- C10H16N2O2 in P-1, at 1.5 GPa: r²SCAN+D3(BJ) average volume per atom 7.3 Å³/atom; vs lab value: C10H16N2O2 (P-1) at ambient pressure: volume 8.25 Å³/atom (150 K, diffraction)
- CdHgZn2S4 in No. 121: r2SCAN meta-GGA average volume per atom 22.5 Å³/atom
- BaSrPb in No. 129: DFT (PBEsol) average volume per atom 41.8 Å³/atom
- CdMoN2 in No. 186, under uniaxial strain of -0.5% in the [0001] direction: PET-MAD-S 1.6 (machine-learned potential) average volume per atom 12.0 Å³/atom
- hafnium titanate in No. 113: DFT (PBEsol) average volume per atom 11.3 Å³/atom
- CH3Cl in No. 36, under 3 GPa: rVV10 average volume per atom 9.6 Å³/atom
- LiAg2TaSe4 in I-4, -3% uniaxial strain along [100]: HSE06 hybrid DFT average volume per atom 26.2 Å³/atom
- Au4In in No. 74: r2SCAN meta-GGA average volume per atom 18.6 Å³/atom
- Mn3Co4Pt in No. 115: r2SCAN meta-GGA (remark: doubtful) average volume per atom 12.5 Å³/atom
- Ge2SeTe in Cm: rev-vdW-DF2 average volume per atom 25.9 Å³/atom
- Na2SrSe2 in No. 164, -2% (11-20) biaxial strain: HSE06 hybrid DFT average volume per atom 27.1 Å³/atom
- PbCd4S5 in No. 139: vdW-DF average volume per atom 23.6 Å³/atom
- gadolinium vanadate in No. 141, under uniaxial strain of -0.8% in the [001] direction: DFT (PBEsol) average volume per atom 13.5 Å³/atom; vs lab value: unstrained GdVO4 (I41/amd): volume 13.86 Å³/atom (293 K, diffraction)
- LaPb in No. 221: DFT (PBEsol) average volume per atom 31.0 Å³/atom
- Hg4AgAl3 in No. 123: r²SCAN+SOC average volume per atom 19.5 Å³/atom
- RhPtNiGa in No. 216, +0.75% (110) biaxial strain: r2SCAN meta-GGA average volume per atom 13.5 Å³/atom
- Cs2InF5 in P4/mmm: r2SCAN meta-GGA average volume per atom 23.5 Å³/atom
- Mn3Ge in No. 221, under uniaxial strain of +3% in the [001] direction: WC average volume per atom 11.8 Å³/atom
- MnAu3Cd in P21/m: DFT (PBEsol) average volume per atom 16.9 Å³/atom
- CuGaTeS in No. 9, +1% (001) biaxial strain: DFT (PBEsol) average volume per atom 22.4 Å³/atom
- Ta4MoRuC2N4 in No. 8, +1.5% (001) biaxial strain: optPBE-vdW (remark: doubtful: the cells may differ in a second way, such as a distortion that only some of them made, so their differences needn't come from the stated change) average volume per atom 11.9 Å³/atom
- NbZr3SnO10 in No. 160: r2SCAN meta-GGA average volume per atom 10.9 Å³/atom
- Cu7Cd in No. 225, under 5 GPa: r2SCAN meta-GGA average volume per atom 12.2 Å³/atom
- LaSn in No. 221: HSEsol+SOC average volume per atom 30.0 Å³/atom